## intermetallic EuCo6Ga6 in P6/mmm
PBE+U results
lattice parameter along the a axis: 5.077 angstrom
lattice parameter c: 8.202 angstrom

## Hf5NiSb3 in P63/mcm
DFT-PBE results
lattice parameter along the a axis: 8.564 angstrom
lattice parameter c: 5.735 angstrom
measured: a = 8.469, c = 5.715 Å (Hf5Sn3Cu type)

## Ge2SeTe, sheet
r2SCAN+rVV10 results
lattice parameter along the a axis: 4.034 angstrom
lattice parameter b: 4.351 angstrom
average nearest-neighbor distance: 2.613 angstrom
vertical distance between the top and bottom atoms: 8.755 angstrom
shortest Te–neighbor distance in the first coordination shell: 2.762 angstrom
largest Te–ligand distance in the first coordination shell: 3.478 angstrom

## cobalt nickel germanide CoNiGe2 in Pmc2_1, +1% uniaxial strain along [010]
DFT (LDA) results
lattice parameter along the a axis: 3.320 angstrom
lattice parameter b: 5.852 angstrom
lattice parameter c: 5.186 angstrom
mass density: 8.664 g/cc
average nearest-neighbor distance: 2.292 angstrom
shortest Co–neighbor distance in the first coordination shell: 2.286 angstrom

## intermetallic Ag7CuNi4Sn4 in Pm, -2% biaxial strain in the (010) plane
DFT-PBE results
lattice parameter along the a axis: 5.694 angstrom
lattice parameter b: 4.541 angstrom
lattice parameter c: 10.40 angstrom
mass density: 9.565 g/cc
average nearest-neighbor distance: 2.678 angstrom
shortest Ag–neighbor distance in the first coordination shell: 2.657 angstrom

## scandium indium gallium nitride Sc2In2GaN5 in R3m
DFT-PBEsol results
lattice parameter along the a axis: 3.189 angstrom
lattice parameter c: 38.73 angstrom
mass density: 6.710 g/cc
average nearest-neighbor distance: 2.232 angstrom
shortest N–neighbor distance in the first coordination shell: 2.174 angstrom
largest N–ligand distance in the first coordination shell: 2.317 angstrom

## cobalt cadmium oxide Co5CdO8 in F-43m
PBE+U results
lattice parameter along the a axis: 8.299 angstrom

## ordered Cd0.5Hg0.5Te in P4/mmm
DFT (LDA) results
lattice parameter along the a axis: 4.211 angstrom
lattice parameter c: 5.949 angstrom
mass density: 8.947 g/cc
average nearest-neighbor distance: 2.974 angstrom
shortest Cd–neighbor distance in the first coordination shell: 2.974 angstrom
largest Cd–ligand distance in the first coordination shell: 2.977 angstrom

## tantalum niobium oxide TaNbO5 in Pm, -1% biaxial strain in the (001) plane
DFT-PBEsol results
lattice parameter along the a axis: 3.802 angstrom
lattice parameter b: 3.816 angstrom
lattice parameter c: 6.823 angstrom
mass density: 6.179 g/cc
average nearest-neighbor distance: 1.906 angstrom
shortest O–neighbor distance in the first coordination shell: 1.867 angstrom

## brannerite-type zinc metavanadate in C2/m, at 2 GPa
DFT (r2SCAN) results
lattice parameter along the a axis: 9.209 angstrom
lattice parameter b: 3.494 angstrom
lattice parameter c: 6.502 angstrom
mass density: 4.537 g/cc
average nearest-neighbor distance: 1.745 angstrom
shortest O–neighbor distance in the first coordination shell: 1.671 angstrom
measured: ZnV2O6 (C2) at ambient pressure: density 4.38 g/cm³ (single crystal, X-ray density); ZnV2O6 (C2/m): a = 9.245, b = 3.528, c = 6.573 Å (powder XRD, on the paper's own axes)

## Mn2Nb4Si5 in Ibam
DFT-PBE results
lattice parameter along the a axis: 7.924 angstrom
lattice parameter b: 16.13 angstrom
lattice parameter c: 4.998 angstrom

## dimanganese arsenide (Mn2As) in P4/nmm
DFT-PBEsol results
lattice parameter along the a axis: 3.547 angstrom
lattice parameter c: 6.246 angstrom
mass density: 7.811 g/cc
average nearest-neighbor distance: 2.405 angstrom
shortest Mn–neighbor distance in the first coordination shell: 2.399 angstrom
largest Mn–ligand distance in the first coordination shell: 3.107 angstrom
measured: a = 3.769, c = 6.278 Å

## aluminum hafnium zirconium carbide Al4HfZrC5 in R3m, +3% biaxial strain in the (0001) plane
DFT (r2SCAN) results
lattice parameter along the a axis: 3.428 angstrom
lattice parameter c: 40.42 angstrom
mass density: 5.301 g/cc
average nearest-neighbor distance: 2.109 angstrom
shortest Zr–neighbor distance in the first coordination shell: 2.398 angstrom
largest Zr–ligand distance in the first coordination shell: 2.408 angstrom

## intermetallic Fe3CoPt4 in C2/m, -0.5% uniaxial strain along [001]
DFT-PBE results
lattice parameter along the a axis: 9.280 angstrom
lattice parameter b: 5.447 angstrom
lattice parameter c: 4.616 angstrom
mass density: 15.07 g/cc
average nearest-neighbor distance: 2.669 angstrom
shortest Pt–neighbor distance in the first coordination shell: 2.662 angstrom

## hafnium tantalum niobium carbide HfTa2Nb2C5 in Cm, -0.8% biaxial strain in the (001) plane
DFT-PBEsol results
lattice parameter along the a axis: 10.05 angstrom
lattice parameter b: 4.429 angstrom
lattice parameter c: 7.054 angstrom
mass density: 11.81 g/cc
average nearest-neighbor distance: 2.211 angstrom
shortest Nb–neighbor distance in the first coordination shell: 2.215 angstrom

## Na2In2S3 in C2/m, -0.8% biaxial strain in the (010) plane
DFT-PBE results
lattice parameter along the a axis: 6.885 angstrom
lattice parameter b: 12.06 angstrom
lattice parameter c: 8.789 angstrom
mass density: 3.500 g/cc
average nearest-neighbor distance: 2.670 angstrom
shortest In–neighbor distance in the first coordination shell: 2.530 angstrom